Simulation summary

According to r²SCAN+rVV10, NiPt₂Ag₃Bi₆ (R3̄) has a volume per atom of 23.5 Å^3/atom.

At the DFT (PBEsol) level, CdPbSb2 (I-42d) shows a volume per atom of 35.8 Å^3/atom.

At the HISS level, Nb₂WB₆ (R3̄m) shows a volume per atom of 8.9 Å^3/atom.

According to DFT (PBEsol), BaMg₂SeS₂ (Immm) has a volume per atom of 23.5 Å^3/atom.

According to r²SCAN+D3(BJ), BaRaCaSO6 (F-43m) has a volume per atom of 13.1 Å^3/atom.

At the DFT-LDA level, BaSrCa₂P₂O (I4mm) (under uniaxial strain of +0.5% in the [001] direction) shows a volume per atom of 23.3 Å^3/atom.

At the r²SCAN+rVV10 level, CaCdSi (Cmcm) shows a volume per atom of 23.1 Å^3/atom.

According to hybrid DFT (HSE06), monoclinic SrC₂ has a volume per atom of 19.3 Å^3/atom. In the lab, it shows a volume of 19.25 Å³/atom (diffraction).

At the MS-PBEl level, TaTiPd₂Cu₂Al₂ (P4̄m2) shows a volume per atom of 14.5 Å^3/atom.

According to PET-OMAD-S+D3(BJ) (machine-learned potential), CdSiN₂ (I4̄2d) (at p = 2 GPa) has a volume per atom of 11.4 Å^3/atom.

According to DFT-LDA, GaTaO₄ (Cmmm) (under uniaxial strain of +2% in the [010] direction) has a volume per atom of 10.8 Å^3/atom.

At the DFT (r2SCAN) level, MnCu₂Al₃ (Cmmm) shows a volume per atom of 13.1 Å^3/atom.

At the DFT (r2SCAN) level, CdAl4As4S (R3m) (+0.75% biaxial strain in the (0001) plane) shows a volume per atom of 23.5 Å^3/atom.

According to r²SCAN+SOC, CaCuSi₃ (I4mm) has a volume per atom of 16.8 Å^3/atom.

At the r²SCAN+rVV10+SOC level, W₄S₃Se₅ (P3m1) shows a volume per atom of 19.7 Å^3/atom.

At the SCAN+rVV10 level, AgNi₂Sn (P4/mmm) shows a volume per atom of 14.1 Å^3/atom.